DFT results

Q: What does SevenNet-0 (machine-learned potential) give for Pb3SnS4 (R-3m) (+2.4% biaxial strain in the (0001) plane)?
A: The E(ε) − E(0) is 5.690 meV/atom and the mean in-plane stress (negative in compression) is 1.433 GPa.

Task: estimate the DFT-r2SCAN result for In3O6Sc (#31).
Answer: average distance d_avg from In to the 7 nearest atoms 2.292 angstrom

Q: What does DFT-PBEsol give for Hg2S2Te3Zn3 (#44) (uniaxial strain ε = +1% along [100])?
A: The E(ε) − E(0) is 0.475 meV/atom and the uniaxial tensile stress (negative in compression) is 0.571 GPa.

Q: What does DFT-r2SCAN give for AuCaPt2Y2 (#107) (remark: without LO-TO splitting)?
A: The top zone-centre optical mode is 208 cm-1.

Q: What does DFT-r2SCAN give for As2Ba3O8 (#166)?
A: The cell volume per atom is 15.8 Å³ per atom.
In the lab, As2Ba3O8 (R-3m) shows a volume of 15.63 Å³/atom (diffraction).

Task: estimate the DFT-HSE06 result for A15 V3Ga (Pm-3n) (+5.4% shear strain between [110] and [001]) (remark: doubtful: the cells may differ in a second way, such as a distortion that only some of them made, so their differences needn't come from the stated change).
Answer: electronic DOS in a window of about ±0.2 eV centered on the Fermi energy 1.001 states/eV per atom, E(ε) − E(0) -5.290 meV/atom and shear stress τ -1.443 GPa

Task: estimate the DFT-PBEsol result for PbGe4SiN8 (R3m).
Answer: shear modulus (VRH average) 143.9 GPa, Young's modulus E in the Hill approximation 352.6 GPa, elastic stiffness coefficient c11 430.6 GPa, elastic stiffness coefficient c12 123.3 GPa and elastic stiffness coefficient c13 92.84 GPa

Q: What does Stillinger-Weber (force field) give for HgS3Te2Zn4 (#44)?
A: The shear modulus (VRH average) is 26.05 GPa, the Young's modulus E in the Hill approximation is 70.66 GPa, the Poisson's ratio νH in the Hill approximation is 0.356, the polycrystalline longitudinal sound velocity is 4.570 km s⁻¹, the transverse elastic wave velocity in the polycrystal is 2.160 km s⁻¹ and the Debye temperature from elastic constants is 250.2 K.

Q: What does DFT-r2SCAN give for Al2Au2Se3Te (#5)?
A: The shortest Se nearest-neighbour distance is 2.392 angstrom and the longest Se–neighbour distance in the first coordination sphere is 2.574 angstrom.

Q: What does DFT-r2SCAN give for Cu3S2Te2V (#35)?
A: The shear modulus (VRH average) is 24.65 GPa, the Young's modulus E in the Hill approximation is 61.65 GPa, the Poisson's ratio νH in the Hill approximation is 0.251, the polycrystalline longitudinal sound velocity is 3.780 km s⁻¹ and the transverse elastic wave velocity in the polycrystal is 2.181 km s⁻¹.

Task: estimate the DFT-r2SCAN result for Al4N3P (#156) (at p = 12 GPa).
Answer: theoretical E_gap 0.00 eV

Task: estimate the DFT-HSE06 result for Mg2CoPtSb2 (P-4m2).
Answer: electronic DOS in a window of about ±0.4 eV centered on the Fermi energy 0.442 states/eV per atom and maximum phonon frequency at Γ (simulation cell) 297.4 cm-1

Q: What does DFT-PBEsol give for Al3O10Si2Y (#34) (remark: doubtful)?
A: The harmonic mean of the directional hole effective masses is 2.731 m₀.

Q: What does DFT-PBEsol give for Rh3Zn (#123)?
A: The ρ0λ along c is 9.726 10⁻¹⁶ Ω m².

Task: estimate the DFT-HSE06 result for F6MoNi (#148) (remark: without LO-TO splitting).
Answer: top zone-centre optical mode 658 cm-1

Q: What does PBEsol0 give for chalcopyrite copper indium sulfide (at p = 3 GPa)?
A: The theoretical lowest direct bandgap is 1.875 eV.
Experimentally, CuInS2 (chalcopyrite, I-42d) at ambient pressure has a band gap of 1.5 eV.